TPSS run on Ca₂AsP₅ (Cm) (remark: doubtful: it includes the strain energy of another functional's geometry) finished: mixing enthalpy with respect to C2/m CaAs₃ and C2/m CaP₃ = 21.42 meV per atom
DFT (PBE) run on InGaN2 (Pmn21), S substituting for N (next to 3 Ga and 1 In), 6.25% S finished: calculated maximum bandgap in the neighbourhood of the Fermi energy = 0.241 eV, calculated occupied-unoccupied gap = 0.000 eV; vs measured: In0.5Ga0.5N (alloy, wurtzite, P63mc): band gap 1.75 eV (film, 295 K, optical absorption)
revPBE run on Sn₄As₃P (Pm3̄m), aluminum substitutional on tin (AlSn) (next to 6 As), substituted fraction x = 1/16 finished: density of states within about 0.4 eV of the Fermi energy = 0.350 states/eV per atom
DFT-LDA run on NbTaC₂(110) slab (P4/mmm), t_film = 11.1 Å finished: vacuum work function = 3.78 eV
r2SCAN meta-GGA run on TiHfC(010) slab (Cmmm), t_film = 15.3 Å finished: density of states within about 0.2 eV of the Fermi energy = 0.601 states/eV per atom
SevenNet-0 (machine-learned potential) run on NbTa₂Si₆(001) slab (C222), t_film = 19.7 Å finished: surface energy γ = 1.56 J/m^2
Stillinger-Weber (force field) run on Cd2SSe (P3m1) finished: V/N = 26.2 Å³/atom
HSE06 hybrid DFT run on marcasite-type RuAs2 (Pnnm), (010) surface, 15.4 Å film (remark: doubtful: the step to a band edge, which was taken from another method's bands, may not hold here) finished: calculated E_g^dir = 0.977 eV
DFT (PBE) run on InYSiGeO₇ (P1) finished: V/N = 13.4 Å³/atom
DFT (PBEsol) run on RhPt (R-3m), (11-20) surface, 9.5 Å film finished: density of states within about 0.2 eV of the Fermi energy = 1.790 states/eV per atom
DFT (PBE) run on Zn₃MgO₄ (P4̄3m), neutral magnesium vacancy (VMg), 32-atom supercell, referenced to the pure elements (remark: doubtful) finished: formation enthalpy = 7.87 eV
DFT (PBEsol) run on TiSi2-type TiGe₂ finished: a-axis length = 4.994 Å, lattice parameter b = 8.525 Å, lattice constant c = 8.739 Å, theoretical density = 6.896 g cm⁻³, nearest-neighbor distance averaged over all atoms = 2.611 Å, closest atom–atom distance = 2.611 Å; vs measured: a = 8.611, b = 5.031, c = 8.789 Å (powder XRD, on the paper's own axes), density 6.69 g/cm³ (TiSi2 type, X-ray)